W6PtRh (space group P4/mmm), at 3 GPa by r²SCAN => change in volume -0.937 %
ScRhSnAl4 (space group P4/mmm), +1% biaxial strain in the (100) plane by HSE => density of states within about 0.2 eV of the Fermi level 0.257 states/eV per atom, energy relative to the unstrained cell 2.364 meV/atom, mean in-plane stress, positive in tension 2.133 GPa
zinc-blende AlAs (space group F-43m) by B3LYP => theoretical band gap 2.91 eV; vs measured: band gap = 2.16 eV
Cd3Zn2Te5 (space group Cm, #8) by HSE => theoretical smallest direct gap 1.826 eV; vs measured: Zn0.40Cd0.60Te (alloy, F-43m): band gap = 1.84 eV (film, 4.5 K, exciton photoluminescence plus binding energy)
C6H18SSi2 (space group C2/c, #15) by HSE06+D3 => shortest distance from H to its first shell of neighbours 1.090 Å, longest distance from H to its first shell of neighbours 1.093 Å
Hg4SSeTe2 (space group I-4, #82) by r²SCAN => lattice constant a 6.322 Å, lattice constant c 12.62 Å, density 7.695 g/cm³, mean distance to the nearest neighbour 2.667 Å, shortest distance from Hg to its first shell of neighbours 2.595 Å, longest distance from Hg to its first shell of neighbours 2.840 Å
W2MnPd9 (space group P4/mmm, #123) by PET-OMat-S (machine-learned potential) => bulk modulus 184 GPa
Ga2SeTe2 (space group Imm2, #44), uniaxial strain ε = +1.5% along [100] by M06 => theoretical smallest direct gap 2.491 eV; vs measured: unstrained Ga2SeTe2 (defect zincblende with ordered vacancy planes, F-43m): band gap = 1.22 eV (optical transmission and reflectance)
EuAgAl3 (space group I4mm, #107) by HSEsol => volume 20.8 Å³/atom
cubic PuAl3 by r²SCAN => energy of formation -0.40 eV/atom; vs measured: PuAl3 (9-layer polytype, R-3m): formation enthalpy = -180.7 kJ/mol (solution calorimetry)
V4CrTe4 (space group I4/m, #87) by PBEsol+DMFT => largest lasting moment of a d shell in the paramagnet 0.244 μB, largest instantaneous moment of a d shell 1.852 μB
MnFe8Pd2Ni (space group Pmm2, #25) by GGA-PBEsol (remark: doubtful) => net moment 1.32 μB/atom